Simulation summary

crystal; space group; case; experiment; method; volume per atom [Å³ per atom]
ScNi2Si2; I4/mmm; -; -; GGA-PBEsol; 13.5
AlRhF6; R-3; -; -; r²SCAN; 11.1
In2Al5P3As4; R3m; ε_[0001] = -4.5%, uniaxial; -; r²SCAN; 22.7
ordered Sr0.5Ca1.5As; Immm; -; -; r²SCAN+D4; 28.4
Li4NF; R-3m; -; -; LAK; 9.9
Cd2BeSeTe2; Imm2; -; -; r²SCAN; 28.5
yttrium sesquioxide (Y2O3); P63/mmc; -; Y2O3 (Ia-3): volume 14.91 Å³/atom (diffraction); DFT-LDA; 14.6
trilithium nitride (Li3N); Pm-3m; ε_[001] = -1%, uniaxial; unstrained Li3N (P6/mmm): volume 11.36 Å³/atom (diffraction); WC; 14.6
ZrMo3S4Se2Te2; P1; -; -; r²SCAN+D3(BJ); 21.0
In2AlN3; I-4m2; under biaxial strain of +1.5% in the (001) plane; -; r²SCAN-L; 13.9
ordered Ge0.125Si0.875; Cmm2; -; -; rev-vdW-DF2; 21.8
RbNa4AuP2; R-3m; -; -; HSE03; 26.1
InAl2N3; P3m1; under biaxial strain of +1.5% in the (10-10) plane; -; GGA-PBEsol; 12.3
ordered Si0.5Ge0.1Sn0.4; R3m; under an applied pressure of 1 GPa; -; GFN1-xTB (tight binding); 26.0
Ga4AsBi3; P-43m; -; -; SevenNet-0 (machine-learned potential); 30.7
HgTe; Pmmn; -; HgTe (F-43m): volume 34.01 Å³/atom (diffraction); Stillinger-Weber (force field); 38.8